Computed values

According to HSE06@PBE, rhombohedral NaLiTaNbS$_{6}$ (R3, no. 146) has a theoretical energy gap of 1.9 eV.
According to GGA-PBEsol, the trigonal Ga$_{2}$PAs(11$\bar{2}$0) surface (P3m1, no. 156) (3.9 Å film) has a CBM depth below vacuum of 3.8 eV.
According to WC, the (10-10) surface of WVN2 (P-3m1) (4.9 Å film) has a mean density of states in a window of roughly ±0.2 eV centred on E$_{F}$ of 0.618 states/eV per atom.
According to GGA-PBE, a substitutional arsenic impurity at the sulfur site (As$_{\mathrm{S}}$) in trigonal Cd$_{6}$S$_{3}$Te$_{2}$Se (P31m, no. 157) (1 in 9) has an a-axis lattice constant of 7.572 Å, a unit cell dimension c of 7.247 Å, a mean dopant-site bond length (CN = 4) of 2.607 Å and a relative change in volume per atom of 0.450 %.
At the GGA-PBEsol level, orthorhombic RuAs (ruthenium arsenide) (Pnma, no. 62) shows a volume of 15 Å3/atom.
According to GGA-PBEsol, monoclinic ScInAlGaO$_{6}$ (Cm, no. 8) has an enthalpy of mixing ΔH$_{mix}$ from the Cm end members In$_{2}$AlGaO$_{6}$ and Sc$_{2}$AlGaO$_{6}$ of 5.983 meV/atom.
At the GGA-PBEsol level, cubic CaSn$_{3}$Se$_{3}$S (Pm$\bar{3}$m, no. 221) shows a volume of 26 Å3/atom.
At the SCAN level, the B33 ZrNi(001) surface (Cmcm, no. 63) (8.1 Å film) (remark: doubtful: it includes the strain energy of another functional's geometry) shows a γ$_{surf}$ of 2.1 J/m².
At the AM05 level, the L12 ScPt$_{3}$(111) surface (Pm$\bar{3}$m, no. 221) (9.2 Å film) shows a mean density of states in a window of roughly ±0.2 eV centred on E$_{F}$ of 0.965 states/eV per atom.
According to GGA-PBEsol, the (110) surface of anatase TiO2 (I41/amd) (4.0 Å film) has a CBM depth below vacuum of 4.2 eV. In experiments on TiO2 (anatase, I41/amd), the electron affinity is 3.9 eV.
At the r2SCAN+D3(BJ) level, a two-dimensional structure of trigonal ZrSSe (P3m1, no. 156) (5 layers) shows a theoretical minimum direct band gap of 1.376 eV.
At the GGA-PBEsol level, tetragonal LaCuSb$_{2}$ (P4/nmm, no. 129) shows a mean density of states in a window of roughly ±0.4 eV centred on E$_{F}$ of 0.291 states/eV per atom.
According to PET-OMat-S (machine-learned potential), the tetragonal CsMn$_{2}$P$_{2}$(101) surface (I4/mmm, no. 139) (7.3 Å film) has a γ$_{surf}$ of 0.7 J/m².
According to RPBE, a (10$\bar{1}$0) slab of hexagonal WN (tungsten mononitride) (P6$_{3}$mc, no. 186) (5.0 Å film) (remark: doubtful: it includes the strain energy of another functional's geometry) has a γ$_{surf}$ of 0.7 J/m².
At the r²SCAN level, La2Hf3CN4 (R-3m) shows a mean density of states in a window of roughly ±0.4 eV centred on E$_{F}$ of 0.211 states/eV per atom.
According to GGA-PBEsol, a (010) slab of orthorhombic TiSi (titanium monosilicide) (Cmmm, no. 65) (8.3 Å film) has a theoretical energy gap of 0.0 eV. In experiments on bulk TiSi (Pnma), the band gap is 0 eV (metallic, no gap).
According to r²SCAN, a neutral copper vacancy (V$_{\mathrm{Cu}}$) in NiAs-type SnCu (32-atom cell, Cu-rich) (remark: doubtful: it includes the strain energy of another functional's geometry) has an energy of formation of 0.4 eV.
According to PET-OMAD-S (machine-learned potential), tetragonal GaSb (gallium antimonide) (I$\bar{4}$m2, no. 119) has a ΔE$_{f}$ of 0.0 eV/atom. When GaSb (F-43m) is measured, the formation enthalpy is -41.9 kJ/mol, or -0.217 eV per atom.
According to GGA-PBE, the rhombohedral MgZnO$_{2}$(10$\bar{1}$0) surface (R$\bar{3}$m, no. 166) (5.3 Å film) has an average nearest-neighbour interatomic distance of 1.931 Å, a separation of the film's two opposite outermost atomic planes of 5.822 Å and a minimum interatomic distance of 1.772 Å.
At the PBE0@PBE level, the (110) surface of zinc-blende InP (F-43m) (12.4 Å film) shows a theoretical energy gap of 2.5 eV. As measured, bulk InP (F-43m) has a band gap of 1.34 eV (298 K).
At the GGA-PBEsol level, the (100) surface of Zn5S3Se2 (C2) (17.3 Å film) shows a CBM depth below vacuum of 4.4 eV.
According to SCAN, the hexagonal sodium antimonide(0001) surface (P6$_{3}$/mmc, no. 194) (19.1 Å film) (remark: doubtful: it includes the strain energy of another functional's geometry) has a γ$_{surf}$ of 0.3 J/m².
According to PET-OMat-S (machine-learned potential), orthorhombic GaAl$_{3}$Sb$_{4}$ (Amm2, no. 38) has a volume of 30 Å3/atom.
At the RPBE level, a neutral chlorine vacancy (V$_{\mathrm{Cl}}$) (site 1 of 3) in monoclinic Na$_{6}$Cl$_{5}$Br (C2/m, no. 12) (36-atom cell) shows a theoretical max. energy gap near E$_{F}$ of 3.514 eV and a theoretical HOMO-LUMO gap of 0.435 eV.